K2U7O22 [Pbam, No. 55]; r2SCAN; cell volume per atom: 16.0 A^3/atom; vs experiment: volume 15.79 Å³/atom (diffraction)
IrGa4Al [I4/mcm, No. 140], compare: elements; RPBE; V_RPBE: 17.56 A^3/atom; RPBE formation energy: -0.310 eV/atom
ZnCN2 [I-42d, No. 122]; r2SCAN; net magnetization: 0.00 μ_B/atom
PrCrThN3 [Imm2, No. 44]; r²SCAN+rVV10; cell volume per atom: 14.5 A^3/atom
Sr2ZnO3 [Cmc21, No. 36], (100) facet; r2SCAN; E_surf: 0.71 J/m²
MgCdZn2Te4 [I-4, No. 82]; r2SCAN; high-frequency dielectric constant ε∞ (r2SCAN): 6.91
Ag2PbHgSe2S2 [C2, No. 5]; r²SCAN+rVV10; net magnetization: 0.00 μ_B/atom
Hg2ZnSe3 [Cc, No. 9], Si interstitial; r²SCAN+rVV10 (remark: with the framework broken); binding energy Eb of one inserted Si atom: -1.84 eV